PET-OMat-S (machine-learned potential) gives CoAg2Al [R-3m] a volume of 15.6 Å³/atom.
PET-OMat-S (machine-learned potential) predicts that Nb$_2$CIn MAX phase has a volume of 16.1 Å³/atom.
r2SCAN gives As2 Ru2 Sr1 [I4/mmm] a volume of 19.9 Å³/atom.
LDA gives O8 Pb1 Ru3 [Cmmm] (ε$_{biax}$ = -0.5% in the (001) plane) a volume of 11.0 Å³/atom.
rSCAN predicts that wurtzite AlN [P63mc] (+2.4% biaxial strain in the (11-20) plane) has a volume of 10.7 Å³/atom. In experiments on unstrained AlN (P63mc), the volume is 10.43 Å³/atom (diffraction).
WC gives ordered In$_{0.5}$Ga$_{0.5}$P [P3m1] (ε$_{biax}$ = +4.5% in the (0001) plane) a volume of 24.3 Å³/atom.
PBE predicts that cubic CaTiO$_3$ [Pm$\bar{3}$m] (under 6 GPa) has a volume of 11.4 Å³/atom. When CaTiO3 (Pnma) at ambient pressure is measured, the volume is 11.17 Å³/atom (298 K, diffraction).
PET-OMat-S (machine-learned potential) predicts that Ruddlesden-Popper Sr2TiO4 [I4/mmm] has a volume of 13.9 Å³/atom. Experiment gives it a volume of 13.58 Å³/atom (diffraction).
GFN1-xTB (tight binding) gives Pb3 Se4 Sn1 [Cmmm] (ε$_{biax}$ = -1.5% in the (001) plane) a volume of 24.5 Å³/atom.
PBEsol predicts that Ag2 In3 [C2/m] (under 0.5 GPa) has a volume of 20.9 Å³/atom.
PBEsol gives ordered Zr$_{0.5}$Hf$_{0.5}$Se$_2$ [P4/mmm] a volume of 22.8 Å³/atom.
SCAN gives N2 Nb1 Ti1 [P4/mmm] (+1.6% uniaxial deformation along [001]) a volume of 10.2 Å³/atom.